Calculated properties

Formula  Symmetry  Case  Functional  Remark  Volume [Å³/atom]  experiment
B1 Ga1 P2  #160  -  DFT-LDA  -  15.6  -
Mn3FeNi4 intermetallic  #123  -2% biaxial strain in the (001) plane  PET-OMat-S (machine-learned potential)  -  11.9  -
Na2 Sb2 Se3 Te1  #6  -1% biaxial strain in the (001) plane  DFT (PBEsol)  -  26.4  -
Ge1 Ni4 Si3  #6  +2.4% biaxial strain in the (001) plane  DFT-LDA  -  12.0  -
Cu3PS4  Pmn21  -  DFT (PBEsol)  -  16.7  volume 17.52 Å³/atom (diffraction)
copper zinc tin oxide Cu2ZnSnO4  #164  +2.25% biaxial strain in the (0001) plane  SevenNet-0 (machine-learned potential)  -  14.1  -
gallium aluminum nitride GaAlN2  #8  +2.4% biaxial strain in the (001) plane  SevenNet-l3i5 (machine-learned potential)  -  11.5  -
C3 Ge2 Pb1  #156  -  r2SCAN meta-GGA  -  14.4  -
Bi1 Ga1 Ge2 Te5  #156  +3% uniaxial strain along [1-100]  r2SCAN+rVV10  -  29.5  -
wurtzite GaN  -  at 3 GPa  DFT (PBE)  -  11.6  GaN (P63mc) at ambient pressure: volume 11.52 Å³/atom (diffraction)
gallium scandium oxide GaSc3O6  #146  +1% biaxial strain in the (0001) plane  r2SCAN meta-GGA  -  11.4  -
I2 P2 Sb1 Ta1  #187  -  PBE+D3(BJ)  -  26.6  -
Mo  #229  at 20 GPa  PBE+rVV10L  -  14.7  Mo (Im-3m) at ambient pressure: volume 15.59 Å³/atom (diffraction)
Mo1 Nb1 S2 Se2  #187  -3% biaxial strain in the (0001) plane  GFN1-xTB (tight binding)  doubtful: it relaxed to a cell whose proportions differ from the given one's by over 8%  16.7  -
Sr3Fe2O6  I4/mmm  -  DFT-LDA  -  12.6  -
ScMn6Sn6 intermetallic  #191  spins alternating (10-11) planes  DFT (PBEsol)  -  16.8  -